Computed values

DFT (PBE) predicts that trigonal MgZn₂O₃ (P3m1) has a volume per atom of 12 Å^3/atom.
DFT (PBE) gives GeC (Pm) (-1% uniaxial strain along [100]) an electronic DOS in a window of about ±0.2 eV centered on the Fermi energy of 0.232 states/eV per atom.
DFT (PBEsol) predicts that trigonal Cs₃As₅O₉ (P31m) has a static relative permittivity of 8.
DFT-LDA gives ε-Cu₃Sn (Pmmn) (under biaxial strain of +1.5% in the (001) plane, other dimensions fixed) an electronic DOS in a window of about ±0.2 eV centered on the Fermi energy of 0.261 states/eV per atom, an E(ε) − E(0) of 5.324 meV/atom and a mean in-plane stress (negative in compression) of 4.464 GPa.
optB88-vdW gives WReS2Se2 (P-6m2) a minimum optical phonon frequency ω_min at the Γ point (imaginary modes negative) of 21.43 cm⁻¹.
rev-vdW-DF2 gives RbZn4As3 (P4/mmm) (-0.8% uniaxial strain along [110]) a volume per atom of 23 Å^3/atom. Measurements on unstrained RbZn4As3 (P4/mmm) find a volume of 22.52 Å³/atom (200 K, diffraction).
PET-OMat-S (machine-learned potential) gives tetragonal zinc chromite (I4₁/amd) (+0.75% equibiaxial strain in (001)) a volume per atom of 11 Å^3/atom. As measured, unstrained ZnCr2O4 (Fd-3m) has a volume of 10.32 Å³/atom (298 K, diffraction).
r2SCAN+D3(BJ)-ATM gives TiVO4 (I-4m2) (started as F222) a calculated bandgap of 0.0 eV.
DFT (PBEsol) gives cubic Sr₃SbCl₃ (Pm3̄m) a volume per atom of 34 Å^3/atom.
HSE06 hybrid DFT gives KRb3Ni2O4 (Amm2) (-2.4% biaxial strain in the (001) plane) a magnetization M of 0.4 Bohr magnetons per atom.
PBE+D3(BJ) gives monoclinic TiSnTe₄ (P2/m) (uniaxially strained by -1% along [010]) a cell parameter a of 6.191 Å, a unit-cell parameter b of 3.791 Å, a lattice constant c of 7.292 Å, a mass per unit volume of 6.578 g cm⁻³, a nearest-neighbor distance averaged over all atoms of 2.792 Å and a d_min(Ti–first shell) of 2.752 Å.
rev-vdW-DF2 gives ZrSi4CGe4 (R3m) a calculated bandgap of 0.0 eV.
PBE+D3(BJ) predicts that V2WMoS8 (Pmm2) (+1.5% biaxial strain in the (010) plane) (remark: doubtful) has an electronic DOS in a window of about ±0.4 eV centered on the Fermi energy of 0.455 states/eV per atom.
PBE0 predicts that orthorhombic ordered HgS₀.₂₅Te₀.₇₅ (Pmm2) has a calculated bandgap of 0.6 eV.
DFT-LDA predicts that rhombohedral Mo₃TiN₄ (R3̄m) has a volume per atom of 10 Å^3/atom.
r2SCAN+rVV10 predicts that orthorhombic Ba₂TiPbO₆ (Amm2) (uniaxially strained by -3% along [100]) has a m_e* of 0.76 m_e.
DFT (PBE) predicts that orthorhombic CoAuAg₂ (Pmm2) (ferromagnetically ordered) (remark: doubtful: it includes the strain energy of another functional's geometry) has a formation energy from the elements of 0.3 eV/atom.
PBE+D4 gives monoclinic ordered AlP₀.₅As₀.₅ (Cm) a volume per atom of 21 Å^3/atom.
DFT (PBE) gives rhombohedral Y₂ScGaN₄ (R3̄m) a directionally averaged hole effective mass (harmonic mean) of 0.556 m_e, an arithmetic mean of the Voigt and Reuss shear moduli of 71.16 GPa, an isotropic Young's modulus in the Voigt–Reuss–Hill (VRH) scheme of 187.6 GPa, an elastic stiffness coefficient c11 of 309.3 GPa and an elastic stiffness coefficient c12 of 124.2 GPa.
DFT (PBE) predicts that orthorhombic ordered RuP₀.₅As₀.₅ (Pmc2₁) (+2.25% shear, axes [010] and [001]) has an electronic DOS in a window of about ±0.2 eV centered on the Fermi energy of 0.545 states/eV per atom, an E(ε) − E(0) of 1.502 meV/atom and a shear stress component of 1.438 GPa.
rev-vdW-DF2 predicts that CdSnS2 (P4mm) (at 1 GPa) has a change in cell volume of -4.062 %.
DFT (PBE) predicts that orthorhombic Sc₂YAl₃O₉ (Cmmm) (external pressure of 2 GPa) has a volume per atom of 10 Å^3/atom.
DFT (PBE) predicts that Pb2YBiO6 (P4/mmm) has a volume per atom of 16 Å^3/atom.
WC gives Fe2As (P4/nmm) an electronic DOS in a window of about ±0.2 eV centered on the Fermi energy of 0.992 states/eV per atom, a spin polarization near E_F of -73.04 % and a largest atomic spin magnetic moment of 2.228 μB. In experiments on Fe2As (P4/nmm), the ordered moment is 1.28 μB (Cu2Sb type, for Fe, M(I) site).
PET-OMAD-S (machine-learned potential) gives Sn6S5Se (Amm2) (at 1 GPa) a volume per atom of 23 Å^3/atom.
PET-MAD-S 1.6+D3(BJ) (machine-learned potential) predicts that trigonal sulfur (P3₂21) (uniaxially strained by -3% along [11̄00]) has an E(ε) − E(0) of 0.220 meV/atom and a tension-positive uniaxial stress of -0.132 GPa.
DFT (PBE) gives orthorhombic iridium monosilicide an electronic DOS in a window of about ±0.2 eV centered on the Fermi energy of 0.371 states/eV per atom.
vdW-DF gives hexagonal ZrReS₄ (P6̄m2) (-0.5% equibiaxial strain in (0001)) an electronic DOS in a window of about ±0.2 eV centered on the Fermi energy of 0.544 states/eV per atom.
DFT (PBEsol) gives cubic BYNO (Fm3̄m) (uniaxially strained by -4.5% along [111]) (remark: doubtful) a directionally averaged hole effective mass (harmonic mean) of 1.351 m_e.
r2SCAN+D3(BJ) predicts that tetragonal tungsten triselenide (P4̄2₁m) has a cell parameter a of 12.10 Å, a lattice constant c of 3.883 Å, a mass per unit volume of 4.919 g cm⁻³, a nearest-neighbor distance averaged over all atoms of 2.293 Å and a closest interatomic contact involving tungsten of 2.248 Å.
PET-OMAD-S (machine-learned potential) gives trigonal In₂GaN₂Sb (P3m1) a volume per atom of 18 Å^3/atom.
DFT-LDA predicts that CuInF4 (R-3m) has a largest atomic spin magnetic moment of 0.112 μB.